Calculated properties

compound	symmetry	case	measured	functional	remark	result
Sn₃SiGe₄	P-43m	(001) biaxial strain, ε = +1.6%	-	GGA-PBE	-	mean atomic volume 28.2 Å^3/atom
yttrium scandate	Pm-3m	-	-	DFT-LDA	doubtful: it includes the strain energy of another functional's geometry	E − E(P2/m) 414.8 meV/atom
NbTi₃Si₄	Pm	-	-	GGA-PBEsol	-	average distance from the Nb site to its 7 nearest neighbors 2.631 Å
SnSi₃O₈	C2/m	+3% shear, axes [100] and [010]	-	GGA-PBE	-	mean nearest-neighbor separation 1.810 Å; shortest Si nearest-neighbour distance 1.757 Å; d_max from Si to its first coordination shell 1.907 Å
Mo₃ReS₈	P-6m2	-	-	r2SCAN meta-GGA	-	density of electronic states g(E) within roughly 0.4 eV on either side of the Fermi level 0.245 states/eV per atom
TaNb₃C₄	C2/m	P = 4.5 GPa	-	r2SCAN meta-GGA	-	a-axis lattice constant 10.45 Å; b 3.152 Å; lattice parameter c 5.461 Å; theoretical density 9.518 g/cm3; mean nearest-neighbor separation 2.222 Å; shortest Ta nearest-neighbour distance 2.216 Å
Ba₂TiTaO₆	P4/mmm	-	-	GGA-PBE	-	density of electronic states g(E) within roughly 0.2 eV on either side of the Fermi level 0.236 states/eV per atom
rubidium bromide	Pm-3m	+6.75% shear, axes [001] and [110]	-	GGA-PBE	-	E_strained − E_unstrained 2.718 meV/atom; shear stress 0.352 GPa
Y2Al5BN8	P3m1	at 6 GPa	-	GGA-PBE	-	mean atomic volume 11.4 Å^3/atom
rock salt scandium phosphide	-	-	volume = 18.74 Å³/atom (diffraction)	r2SCAN meta-GGA	-	mean atomic volume 18.9 Å^3/atom
SrPbTi2O6	Imm2	on the lattice of BaSrTi2O6	-	GGA-PBE	-	theoretical minimum vertical band gap 2.277 eV
WAlN2	P3m1	-	-	PET-MAD-S 1.6 (machine-learned potential)	without LO-TO splitting	highest-frequency Γ mode without LO–TO splitting 711 cm-1
YLuAl2O6	P-3m1	at 10 GPa	-	GGA-PBEsol	-	theoretical band gap 3.94 eV
Mg₂SnSiN₄	I-4	+1.5% (100) biaxial strain, out-of-plane dimension fixed	-	r²SCAN+rVV10	-	theoretical band gap 2.27 eV
Co₃PdSi₄	R3	-	-	SevenNet-l3i5 (machine-learned potential)	without LO-TO splitting	highest-frequency Γ mode without LO–TO splitting 383 cm-1
Sn₂HfZrO₆	P4/mmm	-	-	GGA-PBE	doubtful	orientationally averaged effective hole mass (harmonic average) 0.407 mₑ
AuBiZr2O6	P4/mmm	at 6 GPa	-	SevenNet-0 (machine-learned potential)	-	mean atomic volume 13.7 Å^3/atom
zinc-blende CuCl	F-43m	+3% uniaxial strain along [110]	unstrained CuCl (sphalerite, F-43m): band gap = 3.4 eV (4.2 K, direct)	GFN1-xTB (tight binding)	-	theoretical minimum vertical band gap 1.732 eV
Te₃MoO₁₂	R-3	-	-	optB88-vdW	-	conduction-band effective mass 0.57 mₑ
GeSi₅N₈	Pm	(001) biaxial strain, ε = -0.75%	-	GGA-PBE	-	conduction-band effective mass 0.47 mₑ
In2AlP3	P3m1	-	-	GGA-PBE	-	theoretical minimum vertical band gap 1.054 eV
MgGeV₂O₈	Amm2	with the lattice vectors of MgSiV₂O₈	-	HSE03	-	theoretical minimum vertical band gap 1.923 eV
Cs₂InGaSe₄	I-42m	-	-	GGA-PBEsol	-	minimum optical phonon frequency ω_min at the Γ point (imaginary modes negative) 44.67 cm-1
Ag2BiGaO4	P-3m1	-	-	GGA-PBEsol	-	elastic stiffness coefficient c13 92.13 GPa; elastic stiffness coefficient c33 345.1 GPa; elastic stiffness coefficient c44 11.68 GPa; Poisson's ratio νH in the Hill approximation 0.394; longitudinal wave speed cL in a polycrystal 4.245 km s⁻¹; vt (polycrystal) 1.779 km s⁻¹